Calculated properties

Formula  Symmetry  Functional  Volume [A^3/atom]  experiment
Ga2Al2SbP3  No. 6  SevenNet-0 (machine-learned potential)  22.6  -
Ca-Sc-Ni-Al compound CaScNi2Al4  No. 38  PET-OMat-S (machine-learned potential)  17.1  -
Ta-Cu-Co-Al compound Ta2CuCo3Al3  No. 38  DFT-PBEsol  13.3  -
BaAg2SnS2Se2  No. 5  DFT-r2SCAN  27.0  -
CuAgGe2P2S2  No. 6  DFT-PBEsol  19.8  -
wurtzite SiGe  P63mc  PET-MAD-S 1.6 (machine-learned potential)  21.4  -
Ba2Mn2Rh2As3P  No. 5  DFT-PBEsol  19.7  -
Ti-Ta-Mn compound TiTa2Mn3  No. 123  MACE-MPA-0 (machine-learned potential)  14.0  -
SrAu2SnSeS3  P1  PET-MAD-S 1.6 (machine-learned potential)  26.7  -
hafnium titanium nickel silicide HfTiNiSi3  No. 6  DFT-PBEsol  14.6  -
SrMg2Zn2In2  R-3m  DFT-r2SCAN  24.2  -
sodium peroxide  No. 64  DFT-PBEsol  12.9  NaO (P-62m): volume 12.40 Å³/atom (diffraction)
magnesium manganese fluoride MgMnF4  No. 15  r2SCAN+rVV10  11.2  -
Zr2Zn2GaAl  P-6m2  DFT-PBEsol  16.8  -
yttrium titanium gallium boride Y2Ti2Ga2B  No. 12  MACE-MPA-0 (machine-learned potential)  20.0  -
Mn-Co-Sn compound MnCo2Sn  No. 225  PET-OMat-S (machine-learned potential)  13.4  volume 13.57 Å³/atom (diffraction)
Pb4S3Se  Pmmn  DFT-PBEsol  26.3  -
Bi3SbO2S4  No. 8  DFT-r2SCAN  22.7  -
Be2Sn2P2BiSb  No. 1  DFT-r2SCAN  24.2  -
AgZn2GaTe4  Pm  LDA+U  28.0  -
La-Au-Zn-Ga compound LaAu2ZnGa2  No. 164  DFT-PBEsol  19.4  -
Tl2CdGeS4  No. 121  DFT-PBEsol  23.8  -
Zn6S2SeTe3  No. 8  Stillinger-Weber (force field)  24.6  -
Ba2SrIn2As4  C2/m  DFT-PBEsol  29.2  -